Computed values

[HSE06] Mg2Sc3SbS8 in R-3m: calculated smallest direct band-gap energy Eg,dir = 2.15 eV, density ρ = 2.99 g cm⁻³, ΔE vs. competing phases = 31 meV per atom
[HSE06] BaInP2N5 in P212121: calculated smallest direct band-gap energy Eg,dir = 3.77 eV
[HSE06] Ca2NiTiO5 in P21/m: calculated smallest direct band-gap energy Eg,dir = 3.56 eV
[HSE06] NiPd3O8 in P-3m1: calculated smallest direct band-gap energy Eg,dir = 2.67 eV
[r²SCAN] Ba3SbN in P63/mmc: calculated smallest direct band-gap energy Eg,dir = 0.81 eV
[HSE06] Ag3Cu3Pa4Ta2N12 in P-62m: calculated smallest direct band-gap energy Eg,dir = 2.15 eV, density ρ = 8.95 g cm⁻³
[HSE06] Ga2Te3 in I-42d: calculated smallest direct band-gap energy Eg,dir = 1.27 eV
[HSE06] GeTeSe in I212121: calculated smallest direct band-gap energy Eg,dir = 1.45 eV
[HSE06] WSeS in P-3m1: calculated smallest direct band-gap energy Eg,dir = 1.21 eV [measured: WSeS (alloy, P63/mmc): optical gap = 1.77 eV (1 layer, micro-photoluminescence peak)]
[HSE06] Cu2Pt4SiB2S10 in Pmna: calculated smallest direct band-gap energy Eg,dir = 1.74 eV
[HSE06] Be6Ge2SiO12 in P-1: calculated smallest direct band-gap energy Eg,dir = 6.56 eV
[HSE06] Ni3TeO6 in Ia-3: calculated smallest direct band-gap energy Eg,dir = 3.15 eV [measured: Ni3TeO6 (R3): band gap = 2.6 eV (single crystal, optical transmittance)]
[HSE06] Ni2Cr2Ge2O9 in P-3c1: calculated smallest direct band-gap energy Eg,dir = 4.59 eV, bandgap calculated with spin–orbit coupling (SOC) = 4.46 eV, density ρ = 5.96 g cm⁻³, ΔE vs. competing phases = 48 meV per atom
[HSE06] Sm5TaMoO12 in C2 (remark: 4f levels left out): calculated smallest direct band-gap energy Eg,dir = 2.48 eV
[HSE06] BiThNSe2 in P4/nmm: calculated smallest direct band-gap energy Eg,dir = 1.04 eV, density ρ = 8.15 g cm⁻³, ΔE vs. competing phases = 17 meV per atom
[r²SCAN] ZnBeO2 in P-4m2: calculated smallest direct band-gap energy Eg,dir = 3.04 eV
[HSE06] CuAlGe2N4 in Pc: calculated smallest direct band-gap energy Eg,dir = 2.50 eV
[HSE06] Ba2SnO2S2 in I4/mmm: calculated smallest direct band-gap energy Eg,dir = 1.86 eV
[HSE06] Ge2As2S7 in Pna21: calculated smallest direct band-gap energy Eg,dir = 3.34 eV
[HSE06] Be6PdPtTe8 in Pmm2: calculated smallest direct band-gap energy Eg,dir = 1.88 eV
[r²SCAN] BiVO4 in Pnc2: calculated smallest direct band-gap energy Eg,dir = 2.74 eV
[r²SCAN] Bi2Se2S in P-3m1: calculated smallest direct band-gap energy Eg,dir = 0.89 eV
[HSE06] TiNb3O6 in R-3: calculated smallest direct band-gap energy Eg,dir = 1.53 eV
[HSE06] ZnTa2O6 in P-3: calculated smallest direct band-gap energy Eg,dir = 5.22 eV, bandgap calculated with spin–orbit coupling (SOC) = 5.01 eV, density ρ = 8.26 g cm⁻³, ΔE vs. competing phases = 88 meV per atom [measured: ZnTa2O6 (Pbcn): band gap = 4.36 eV]